Computed values

## KGaS2 in I-42d
r²SCAN+rVV10 results
volume per atom: 24.5 Å3/atom

## tetragonal SnCo₄Ti₂Sc in I4/mmm
DFT (r2SCAN) results
volume per atom: 14.2 Å3/atom

## YScNiSi2 in C2/m
DFT (r2SCAN) results
volume per atom: 17.5 Å3/atom

## orthorhombic Cu₉Cs₁₀Br₆Cl₁₄ in Cmm2
DFT (r2SCAN) results
volume per atom: 35.4 Å3/atom

## tetragonal Ag₆Te in P4/mmm
r²SCAN+rVV10 results
volume per atom: 19.9 Å3/atom

## hexagonal BiCaCs in P-62m
r²SCAN+rVV10 results
volume per atom: 42.2 Å3/atom

## trigonal AuBiSe₂ in P-3m1
HSEsol results
volume per atom: 24.0 Å3/atom

## orthorhombic disilver sulfide in Cmcm
r²SCANh results
volume per atom: 20.6 Å3/atom
experiment: Ag2S (P21/c): volume 18.95 Å³/atom (diffraction)